Calculated properties

Calculations on CaPd₃O₆ in Cmmm (temperature: 300) with Boltzmann equation in r²SCAN yield an average lattice thermal conductivity at 300 K (r2SCAN) of 42.7 W/(m K), a lowest principal lattice thermal conductivity at 300 K from the phonon Boltzmann equation with r2SCAN force constants of 37.01 W/(m K), an anisotropy factor κ_lat(max)/κ_lat(min) at T = 300 K from the BTE with the r2SCAN meta-GGA of 1.27, a mean relative phonon linewidth at 300 K (BTE, r2SCAN) of 0.59 % and a r2SCAN BTE coherent share of κ_lat at 300 K of 0.50 %.

Calculations on calcite-type scandium borate (temperature: 300, grain: 20) with Boltzmann equation in the hybrid HSE06 yield an average κ_L at 300 K (HSE06, BTE) of 18.40 W/(m K), a lattice contribution to the thermal conductivity at 300 K, minimized over direction (Boltzmann equation, HSE06 hybrid functional) of 17.70 W/(m K), a κ_L anisotropy (max/min) at 300 K from the HSE06 phonon BTE of 1.06, a HSE06 mean relative line width of the phonon modes at 300 K from the Peierls-Boltzmann equation of 1.07 %, a proportion of lattice thermal conductivity due to interband phonon tunnelling at 300 K (Boltzmann transport, HSE06) of 2.18 % and a HSE06 mean lattice thermal conductivity κ_lat at 300 K including boundary scattering in 20 nm grains of 7.7 W/(m K). Experiment gives ScBO3 (R-3c) a thermal conductivity of 23 W/(m K) (along c, 300 K, absolute steady-state longitudinal heat flow).